According to PET-OMat-S (machine-learned potential), NbTaCN (No. 157) has a lowest optical-branch frequency at the BZ center (negative for an imaginary mode) of 140.0 1/cm. In experiments on MgH2 (P42/mnm) at ambient pressure, the volume is 10.27 Å³/atom (diffraction). According to PET-OMAD-S (machine-learned potential), alpha-magnesium hydride (No. 136) (under an applied pressure of 1.5 GPa) has a cell volume per atom of 9.8 Å^3/atom. At the DFT (PBEsol) level, CoNiGe$_4$ (No. 166) (under an applied pressure of 2.5 GPa) shows a cell volume per atom of 14.5 Å^3/atom. In the lab, unstrained SiS2 (Ibam) shows a volume of 24.96 Å³/atom (diffraction). According to r2SCAN+D4, orthorhombic silicon disulfide (No. 72) (uniaxial strain ∥ [010]: -2.25%) has a cell volume per atom of 24.4 Å^3/atom. According to rVV10, Zr$_2$Te$_4$SeS (No. 6) (remark: doubtful: this method may have relaxed the cell to another structure than the given one) has a DOS within ~0.4 eV of E$_F$ of 0.267 states/eV per atom and a highest Γ-point phonon frequency of the simulation cell of 277.8 1/cm. According to HSE06 hybrid DFT, SrIn2SnO6 (R3) has an enthalpy of formation of -1.89 eV/atom. When GeTe2 (phase not stated) is measured, the optical gap is 0.82 eV (film, annealed at 100 °C, partly crystallised, Tauc plot). According to HSE06 hybrid DFT, germanium ditelluride (No. 43) has a calculated band gap E$_g$ of 1.37 eV. According to AM05, InAl$_3$N$_3$As (No. 6) (under an applied pressure of 8 GPa) has a calculated band gap E$_g$ of 0.00 eV. According to r2SCAN meta-GGA, MgBeCd4Se2Te4 (C2) (+2% uniaxial strain along [010]) has a cell length a of 6.201 angstrom, a b lattice parameter of 18.95 angstrom, a lattice parameter c of 6.208 angstrom, a mass density of 5.243 g cm⁻³, a mean nearest-neighbour distance of 2.601 angstrom and a min. Cd–1NN distance of 2.685 angstrom. At the DFT-LDA level, Sc$_3$SiC (No. 221) shows a DOS within ~0.4 eV of E$_F$ of 0.442 states/eV per atom. At the DFT-LDA level, Zn$_2$Ge$_2$P$_2$SbAs (No. 1) shows an effective mass of electrons of 0.03 m_e. According to EAM (force field), CoPt$_3$Ni$_4$ (No. 123) has a G$_H$ of 54.29 GPa, an isotropic Young's modulus in the Voigt–Reuss–Hill (VRH) scheme of 148.9 GPa, a C$_{11}$ of 281.2 GPa, a C$_{12}$ of 139.6 GPa, a C$_{13}$ of 177.6 GPa and a C$_{33}$ of 203.5 GPa. At the mBEEF level, KSnSb (No. 160) shows a directionally averaged hole effective mass (harmonic mean) of 0.366 m_e. At the r2SCAN+SOC level, MgY$_2$Rh$_2$ (No. 71) (under an applied pressure of 1.5 GPa) shows a cell volume per atom of 20.5 Å^3/atom. At the SG4 level, NiAs-type PtSn (P63/mmc) (+1.5% biaxial strain in the (0001) plane, other dimensions held) (remark: without LO-TO splitting) shows an ω$_{max}$(Γ) of 188 1/cm. At the CHGNet 0.3.0 (machine-learned potential) level, K$_2$CoF$_2$Br$_2$ (No. 12) shows a G$_H$ of 7.42 GPa, an isotropic Young's modulus in the Voigt–Reuss–Hill (VRH) scheme of 20.08 GPa, a VRH Poisson's ratio of 0.353, a longitudinal sound velocity v$_l$ (polycrystalline) of 3.108 km s⁻¹, a transverse acoustic velocity v$_T$ in polycrystalline form of 1.481 km s⁻¹ and a Debye characteristic temperature from elastic data of 173.2 K. At the DFT (PBEsol) level, ZrGa$_2$Ge (No. 123) (remark: doubtful) shows a Fermi-surface average of v$_F$ of 6.829 10⁵ m/s and a (ρλ)_c of 11.06 10⁻¹⁶ Ω m². According to DFT (PBEsol), Ga$_3$Al$_2$N$_4$Sb (No. 160) has a lowest optical-branch frequency at the BZ center (negative for an imaginary mode) of 32.37 1/cm. According to r2SCAN+D3(BJ), lithium fluorosulfonate (No. 12) (+1.5% (001) biaxial strain, out-of-plane dimension fixed) has a lowest optical-branch frequency at the BZ center (negative for an imaginary mode) of 15.99 1/cm. At the HSE06 hybrid DFT level, SiGe$_2$ (No. 20) (remark: doubtful: it includes the strain energy of another functional's geometry) shows an enthalpy of mixing ΔH$_{mix}$ with respect to pure P43212 germanium and P43212 silicon of 24.89 meV/atom. According to r2SCAN meta-GGA, BaInAl$_2$Ge (No. 44) has an intrinsic resistivity at 300 K of 31.1 uOhm cm. At the HSE06 hybrid DFT level, AuInPd2 (Pmm2) shows a transverse acoustic velocity v$_T$ in polycrystalline form of 1.424 km s⁻¹ and a Debye characteristic temperature from elastic data of 186.9 K. According to BLYP, LaAuInGa$_2$ (No. 44) has a cell volume per atom of 24.5 Å^3/atom. According to DFT-LDA, Rb$_2$CdF$_4$ (No. 139) ((001) plane strained biaxially by +1.6%) has a cell volume per atom of 18.4 Å^3/atom.